LiBaBO3 (P21/c): calculated and measured properties

Volume: calculated: DFT-r2SCAN 12.6 Å³/atom; the RPA on the volume (on r²SCAN's orbitals) 12.52 Å³/atom | expt.: 12.03 Å³/atom (diffraction); 12.51 Å³/atom (diffraction)